DFT results

A neutral carbon interstitial in tantalum carbide [P63mc] (32-atom cell, C-rich) was studied in GGA-PBE (remark: doubtful: it includes the strain energy of another functional's geometry), where its ΔE_f equals 2.03 eV. A 2D sheet of copper(I) iodide [P3m1] (2 layers) was studied in DFT-LDA, where its calculated E_gap equals 1.70 eV. In experiments on bulk CuI (zincblende, F-43m), the band gap is 3.12 eV (direct, T up to about 10 K). cesium tin(IV) iodide double perovskite was studied in GGA-PBEsol, where its formation energy per atom equals -1.13 eV per atom. Sr2TeS [P4/mmm] was studied in GGA-PBE, where its average high-frequency dielectric constant equals 5.492 and its n_∞ (orientational average) equals 2.344. Within PET-OMat-S (machine-learned potential), indium bismuthide [F-43m] is found to have a cell volume per atom of 40.4 Å³/atom. Measurements on InBi (P4/nmm) find a volume of 29.88 Å³/atom (diffraction). K6BiSbS8 [Cm] was studied in GGA-PBE, where its hole effective mass (harmonic mean over directions) equals 1.606 mₑ and its mixing energy relative to K3SbS4 and K3BiS4 in the Cmc21 structure equals 0.383 meV atom⁻¹. The (10-10) surface of K2Pb2Si2O7 [P-3] (14.9 Å film) was studied in GGA-PBE, where its conduction band minimum below the vacuum level equals 1.60 eV. Aluminum-site gallium in CdInAlO4 [R3m] (1 in 4) was studied in GGA-PBE, where its lattice parameter along the a axis equals 3.369 Å, its c-axis length equals 27.26 Å, its mean dopant-site bond length (CN = 5) equals 1.983 Å and its relative change in mean atomic volume equals 1.105 %.